When Rh2In2Sn (space group P-3m1) is calculated with optB86b-vdW, the atomic volume is 19.2 Å³ per atom.
We ran MACE-MPA-0 (machine-learned potential) on Cd$_{2}$Hg$_{2}$SSe$_{3}$ (space group P3m1, #156) and found that its lowest zone-center optical phonon frequency (negative if imaginary) is 20.99 cm^-1.
We ran MN15 on CsRbLi$_{4}$BiSb (space group Pmm2, #25) and found that its calculated band gap is 1.82 eV.
When Cu$_{2}$MgSnSSe$_{3}$ (space group Cm, #8) (in the Cu$_{2}$CdSnSSe$_{3}$ lattice) is calculated with r2SCAN, the calculated band gap is 0.27 eV.
When SrScZn$_{4}$ (space group Pmmm, #47) is calculated with PBEsol, the elastic Debye temperature θ$_{D}$ is 290.0 K.
When H$_{4}$NF-I (under 3 GPa) is calculated with LDA, the atomic volume is 8.8 Å³ per atom. Measurements on H4NF (P63mc) at ambient pressure find a volume of 10.17 Å³/atom (diffraction).
When CdAl$_{2}$O$_{4}$ (cadmium aluminum oxide) (space group P$\bar{4}$2m, #111) is calculated with PBEsol, the shear modulus (VRH average) is 37.31 GPa, the E$_{VRH}$ is 100.4 GPa, the C$_{11}$ is 134.7 GPa, the C$_{12}$ is 109.4 GPa and the C$_{13}$ is 79.47 GPa.
We ran LDA on Nb6SnIr (space group Pm-3) and found that its heat of formation is -0.29 eV atom⁻¹.
We ran MACE-MPA-0 (machine-learned potential) on YNbAl4 (space group F-43m) (remark: without LO-TO splitting) and found that its highest Γ-point phonon frequency is 427 cm^-1.
We ran r2SCAN on K$_{2}$GeBr$_{4}$ (space group C2/m, #12) (biaxial ε$_{∥}$ = -0.5%, (001) plane) and found that its E(ε) − E(0) is 0.161 meV atom⁻¹ and its average in-plane stress (tensile positive) is -0.160 GPa.
When AlGa$_{4}$N$_{5}$ (space group I4/m, #87) is calculated with LDA (remark: doubtful: it includes the strain energy of another functional's geometry), the heat of formation is -0.59 eV atom⁻¹.
When Ca$_{2}$SSe (space group P4/mmm, #123) is calculated with r2SCAN0, the calculated lowest direct bandgap is 4.199 eV.
We ran r2SCAN on layered perovskite K$_{2}$SrTa$_{2}$O$_{7}$ (under 9 GPa) (remark: without LO-TO splitting) and found that its highest Γ-point phonon frequency is 851 cm^-1.
We ran r2SCAN on HfZrGa (space group P6$_{3}$/mmc, #194) and found that its bulk resistivity × MFP, c direction is 6.795 10⁻¹⁶ Ω m².
We ran SG4 on CuIn$_{2}$SnBi (space group P3m1, #156) and found that its DOS near E$_{F}$ (about ±0.2 eV) is 0.513 states/eV per atom.
When MgHg3RhNi (space group C2/m) (at 4 GPa) is calculated with r2SCAN, the atomic volume is 19.2 Å³ per atom.
We ran r2SCAN on YAgSe2 (space group P3m1) and found that its atomic volume is 26.4 Å³ per atom.
We ran PBEsol on B4NP2As (space group Cm) (remark: doubtful: the gap is so narrow that the bands may be inverted) and found that its hole effective mass (harmonic mean over directions) is 0.275 m0.
When Ti$_{3}$Se$_{2}$ (space group I4/mmm, #139) is calculated with HSE06 (remark: doubtful: it includes the strain energy of another functional's geometry), the heat of formation is -1.04 eV atom⁻¹.
We ran PET-OMAD-S (machine-learned potential) on SrAuO$_{2}$ (space group P4/mmm, #123) and found that its shear modulus (VRH average) is 44.95 GPa, its E$_{VRH}$ is 117.6 GPa, its C$_{11}$ is 258.2 GPa, its C$_{12}$ is 149.6 GPa, its C$_{13}$ is 32.53 GPa and its C$_{33}$ is 112.5 GPa.
When HgCd$_{2}$Zn$_{3}$Te$_{6}$ (space group P3m1, #156) is calculated with rVV10, the heat of formation is -0.33 eV atom⁻¹.
We ran LDA on SnZrCl6 (space group R-3) (+1.6% uniaxial strain along [0001], other dimensions held) (remark: without LO-TO splitting) and found that its highest Γ-point phonon frequency is 329 cm^-1.
When GaB$_{4}$P$_{4}$Sb (space group I$\bar{4}$, #82) is calculated with LDA, the electron effective mass m* is 0.31 m0.
We ran HSE06 on In$_{5}$PN$_{2}$Sb$_{2}$ (space group C2/m, #12) and found that its calculated band gap is 0.00 eV.